K2SnCl6 (Fm-3m): calculated and measured properties

Formation energy. Calculations give -1.673 eV/atom with DFT-LDA, -1.725 eV/atom with MACE-MPA-0+D3(BJ) (machine-learned potential) and -1.499 eV/atom with SevenNet-l3i5 (machine-learned potential). Measurements give -1518 kJ/mol, or -1.748 eV/atom (formation enthalpy, single crystal, 298 K) and -362.9 kcal/mol, or -1.749 eV/atom (formation enthalpy, single crystal).

Volume. Calculations give 27.31 Å³/atom with MACE-MPA-0+D3(BJ) (machine-learned potential), 27.79 Å³/atom with PET-MAD-S 1.6 (machine-learned potential), 24.75 Å³/atom with DFT-LDA, 29.75 Å³/atom with PW91 and 29.82 Å³/atom with SevenNet-l3i5 (machine-learned potential). Measurements give 27.64 Å³/atom (diffraction) and 27.45 Å³/atom (diffraction).

Lattice constant a. Calculations give 9.623 Å with DFT-LDA. Experiment gives 9.99 Å (K2PtCl6 type (J1_1)), 9.96 Å (K2PtCl6 type), 10.003 Å (K2PtCl6 type) and 9.988 Å.